Formula	Space group	System	Functional	Remark	Result	observed
GaAl3N4	No. 6	Pm-type order, 42% pairs of dissimilar atoms	DFT-PBEsol	-	volume 10.7 Å³ per atom	-
RbLiMgF4	No. 123	-	DFT-PBE	doubtful	hole mass (harmonic mean over directions) 4.263 m_e	-
W5Ge3Si7	Fmm2	-	PET-MAD-S 1.6 (machine-learned potential)	-	energy of formation -0.16 eV per atom	-
Cd2SSe	P-4m2	-	DFT-r2SCAN	-	volume 27.2 Å³ per atom	-
willemite-II silicon nitride	-	at p = 8 GPa	DFT-PBEsol	-	computed smallest direct gap 4.218 eV	Si3N4 (c (cubic), Fd-3m) at ambient pressure: band gap = 4.8 eV
HfZrTi2O8	No. 6	(001) in-plane biaxial strain of +1%	DFT-PBE	-	computed band gap 2.12 eV	-
O3-potassium chromium disulfide	-	collinear AFM, moments changing sign from one (10-11) plane to the next	DFT-PBE	-	volume 20.5 Å³ per atom	KCrS2 (R-3m): volume = 19.99 Å³/atom (diffraction)
hafnium ditelluride	No. 164	-	DFT (LDA)	-	energy of formation -0.83 eV per atom	-
In6P5As	No. 21	(001) in-plane biaxial strain of +1.2%	DFT-r2SCAN	-	lattice constant a 6.011 Å; lattice constant b 18.02 Å; lattice constant c 5.861 Å; density 4.806 g/cm³; mean distance to the nearest neighbour 2.574 Å; shortest distance from In to its first shell of neighbours 2.568 Å	-
Li16Nb2N8O	No. 148	under biaxial strain of +1.6% in the (0001) plane, other dimensions fixed	HSE06@PBE	-	computed band gap 4.50 eV	-
L10 PdZn	P4/mmm	-	DFT-PBEsol	-	lattice constant a 2.865 Å; lattice constant c 3.349 Å; density 10.38 g/cm³; mean distance to the nearest neighbour 2.628 Å	a = 2.899, c = 3.346 Å (diffraction)
MnFeCoGe	No. 216	-	DFT-r2SCAN	doubtful: it includes the strain energy of another functional's geometry	energy of formation -0.11 eV per atom	-
MnFe5Ni6	P4/mmm	on the lattice of MnPt5Ni6	DFT-PBEsol	-	net moment 1.80 μB per atom	-
ScGe2SbTe5	P3m1	-	rev-vdW-DF2	-	volume 29.2 Å³ per atom	-
CeRhCd2In3	P-4m2	+2% biaxial strain in the (100) plane	DFT-PBEsol	-	density of states within about 0.2 eV of the Fermi level 1.320 states/eV per atom; spin polarisation near the Fermi level 57.44 %; largest spin moment on one atom 0.540 μB; energy relative to the unstrained cell 7.543 meV/atom; mean in-plane stress, positive in tension 2.758 GPa	-
Zn4SbB3O10	Cm	+2% uniaxial strain along [100]	PET-MAD-S 1.6 (machine-learned potential)	-	volume 11.1 Å³ per atom	-
MgCdZn2S4	No. 156	-	MACE-MPA-0 (machine-learned potential)	-	energy of formation -0.90 eV per atom	-
tantalum diboride	No. 194	-	WC	-	density of states within about 0.4 eV of the Fermi level 0.098 states/eV per atom	-
Hf2Fe21C6	No. 225	-	DFT-PBE	-	lattice constant a 10.59 Å	-
Sn2TeS	No. 123	-	DFT-PBE	-	energy of formation -0.26 eV per atom	-
WPI	P-6m2	-	vdW-DF-cx	-	density of states within about 0.2 eV of the Fermi level 0.534 states/eV per atom	-
GeSiN2O	No. 9	-	BLYP	-	volume 13.6 Å³ per atom	-
Al2PAs	No. 160	-	DFT (LDA)	-	bulk modulus 81 GPa	-
zirconium tetraiodide	No. 15	-	PBE+D3(BJ)	-	lattice constant a 13.49 Å; lattice constant b 8.262 Å; lattice constant c 7.047 Å; density 5.063 g/cm³; mean distance to the nearest neighbour 2.780 Å; β of the conventional cell 90.41 °	ZrI4 (phase not stated): density = 4.85 g/cm³ (cubic)